Calculated properties

In2ScN3 (space group Cmc21) was studied in PET-OMAD-S+D3(BJ) (machine-learned potential) (remark: without LO-TO splitting), where its highest-frequency Γ mode without LO–TO splitting equals 606 1/cm.
orthorhombic Cu<sub>5</sub>NiSn<sub>2</sub> intermetallic (space group Amm2) (under biaxial strain of -1% in the (010) plane) was studied in MS2, where its average DOS within approximately ±0.2 eV of the Fermi level equals 0.394 states/eV per atom.
cubic PbMoO<sub>3</sub> was studied in DFT-PBEsol, where its average DOS within approximately ±0.2 eV of the Fermi level equals 0.403 states/eV per atom.
Within RPBE, Hf3NbN4 (space group R-3m) (-3% biaxial strain in the (0001) plane, other dimensions held) is found to have a strain-induced change in total energy of 40.83 meV per atom and a mean in-plane normal stress in the tension-positive convention of -20.22 GPa.
As measured, unstrained IrTe2 (C2) has a volume of 23.77 Å³/atom (100 K, diffraction). Within PET-MAD-S 1.6 (machine-learned potential), IrTe2 (space group Pa-3) (+1.5% uniaxial strain along [111]) is found to have an atomic volume of 23.3 Å³/atom.
Within DFT-PBE, hexagonal Ga<sub>2</sub>BiCl (gallium bismuth chloride) (space group P-6m2) (using the Ga<sub>2</sub>SbCl cell parameters) is found to have a calculated bandgap of 0.00 eV.
Within r2SCAN+D3(BJ), trigonal Hf<sub>3</sub>Zr<sub>2</sub>S<sub>5</sub>Te<sub>5</sub> (space group P3m1) (under biaxial strain of +1.5% in the (0001) plane) is found to have a cell parameter a of 3.847 angstrom, a unit-cell edge length c of 31.56 angstrom, a D<sub>calc</sub> of 6.224 g cm⁻³, an average distance from each atom to its closest neighbor of 2.693 angstrom, a shortest Te nearest-neighbour distance of 2.855 angstrom and a d<sub>max</sub> from Te to its first coordination shell of 2.916 angstrom.
Within DFT-PBE, tetragonal MgPb<sub>4</sub>SSe<sub>4</sub> (space group I4mm) (under biaxial strain of +1.6% in the (110) plane) is found to have an atomic volume of 28.9 Å³/atom.